## NiAs-type SeTi [P6_3/mmc], molybdenum-on-titanium substitution, substituted fraction x = 1/18
AM05 results
remark: doubtful: it includes the strain energy of another functional's geometry
substitution energy E_sub: 2.11 eV

## AlC2Hf4Se [P-6m2], neutral selenium-on-carbon antisite, 32-site supercell
DFT-HSE06 results
electronic density of states near the Fermi level (within about 0.4 eV): 0.219 states/eV per atom

## HgI2 [I4_1/amd], free-standing 2D crystal, 1L nanosheet
r2SCAN+rVV10 results
calculated minimum direct energy gap: 2.349 eV
lab value: bulk HgI2 (tetragonal, P42/nmc): band gap 2.13 eV (298 K)

## MoN2Nb [P-31m]
DFT-HSE06 results
remark: doubtful
mixing energy relative to MoN and NbN in the P63/mmc structure: -14.87 meV per atom

## 211 MAX phase AlCHf2
PET-MAD-S 1.6 (machine-learned potential) results
remark: without LO-TO splitting
highest optical phonon frequency at Γ: 603 1/cm

## ZnTe [F-43m], (110) surface, 8.6 Å film
optB86b-vdW results
ionization potential: 5.32 eV
lab value: ionisation energy 5.76 eV ((110) face)

## La3Rh9B2Ge [P-3m1]
SOGGA results
electronic density of states near the Fermi level (within about 0.4 eV): 0.545 states/eV per atom

## GaMg5Sn [P4/mmm]
DFT (LDA) results
remark: doubtful
electronic density of states near the Fermi level (within about 0.4 eV): 0.279 states/eV per atom

## Al2IrRu3Ta2 [P4mm]
SOGGA11 results
electronic density of states near the Fermi level (within about 0.4 eV): 0.549 states/eV per atom

## Ba2CuFO2 [R-3m], magnesium-on-copper substitution, substituted fraction x = 1/7
r2SCAN+rVV10 results
net magnetic moment of the simulation cell (spin only): 1 μ_B
maximum atom-resolved spin moment: 0.049 μ_B

## AsOsZr [P-62m], (10-10) face, 5.7 Å thick
PET-OMAD-S (machine-learned potential) results
surface energy per unit area: 2.13 J m-2

## N4OSr8 [F-43m], (001) face, 16.2 Å thick
DFT-HSE06 results
work function: 2.59 eV

## Pb4S3Se [Fmm2], neutral S-on-Pb antisite (next to 5 S and 1 Se), 32-atom cell, from the pure elements
DFT (LDA) results
remark: doubtful: it includes the strain energy of another functional's geometry
defect formation energy: 2.61 eV

## Ba6PtSb2 [P31m], lead-on-antimony substitution, substituted fraction x = 1/6
DFT-HSE06 results
remark: doubtful: it includes the strain energy of another functional's geometry
substitution energy E_sub: 1.04 eV

## BaHSeTeY [Pmmm]
DFT-HSE06 results
mixing energy relative to BaYSe2H and BaYTe2H in the P4/mmm structure: 24.46 meV per atom

## AgAuCuIn [P3m1], neutral copper-on-silver antisite, 36-site supercell
BEEF-vdW results
electronic density of states near the Fermi level (within about 0.4 eV): 0.283 states/eV per atom

## In3Pt2 [P-3m1], silver-on-platinum substitution, 5.56% Ag substitution
DFT-HSE06 results
electronic density of states near the Fermi level (within about 0.4 eV): 0.197 states/eV per atom

## AsGeW [C2/m]
DFT (LDA) results
calculated band gap E_g: 0.00 eV

## Ag4CaLaMg2 [R-3m], neutral lanthanum vacancy, 32-site supercell
PBEsol+D3(BJ) results
electronic density of states near the Fermi level (within about 0.4 eV): 0.541 states/eV per atom

## Pt2AuSn6 [P-31m], (10-10) surface, 11.5 Å film
DFT-PBEsol results
calculated band gap E_g: 0.00 eV

## Cs2NiBr5 [I4mm], (100) surface, 18.8 Å film
vdW-DF-C09 results
maximum atom-resolved spin moment: 0.674 μ_B

## AlInMgO6Sn [R3]
OFR2 results
calculated band gap E_g: 2.67 eV

## Si2Se [P21/m]
r2SCAN+rVV10 results
Voigt–Reuss–Hill shear modulus: 27.00 GPa
VRH-averaged elastic modulus E: 66.10 GPa
ν_H: 0.224

## ordered TiTa0.25Nb0.75C2 [C2/m], neutral titanium vacancy (site 2 of 2), 48-site supercell
DFT-HSE06 results
electronic density of states near the Fermi level (within about 0.4 eV): 0.212 states/eV per atom

## CoK2Pd2S4 [Fmmm], (110) face, 5.3 Å thick
DFT-HSE06 results
remark: doubtful: it includes the strain energy of another functional's geometry
surface energy per unit area: 0.61 J m-2

## SrCa2In2Ge [Cmcm]
HISS results
electronic density of states near the Fermi level (within about 0.4 eV): 0.316 states/eV per atom

## CsLaTe2 [R-3m], (11-20) face, 14.1 Å thick
HSEsol results
electron affinity: 2.49 eV

## LaYAgAl [F-43m], (110) surface, 10.4 Å film
DFT-PBEsol results
work function: 3.10 eV

## Sc2ZrIn [I4/mmm], (100) surface, 8.8 Å film
DFT-PBEsol results
calculated band gap E_g: 0.00 eV

## Ge2Ni2PdSi [P4mm]
MACE-MPA-0 (machine-learned potential) results
bulk modulus K: 118 GPa

## InSb3Se6 [P2_1/m]
MACE-MPA-0 (machine-learned potential) results
ΔE_f: -0.33 eV atom⁻¹

## brucite-type CoH2O2, free-standing 2D crystal, 3-layer-thick film
r2SCAN+rVV10 results
work function: 1.84 eV